First-principles data

Q: What does r²SCAN give for AgInSTe [Cc]?
A: The average volume per atom is 29.0 Å³ per atom.

Q: What does PET-OMat-S (machine-learned potential) give for HfVC [No. 31]?
A: The average volume per atom is 13.7 Å³ per atom.

Task: estimate the vdW-DF2 result for Hf<sub>2</sub>Pd<sub>3</sub>PtAu<sub>2</sub> [No. 21].
Answer: average volume per atom 18.4 Å³ per atom

Experiment gives unstrained WCo3 (P63/mmc) a volume of 11.69 Å³/atom (diffraction).
Q: What does PET-OMat-S (machine-learned potential) give for D019 WCo3 [P63/mmc] (-3% uniaxial strain along [0001])?
A: The average volume per atom is 11.3 Å³ per atom.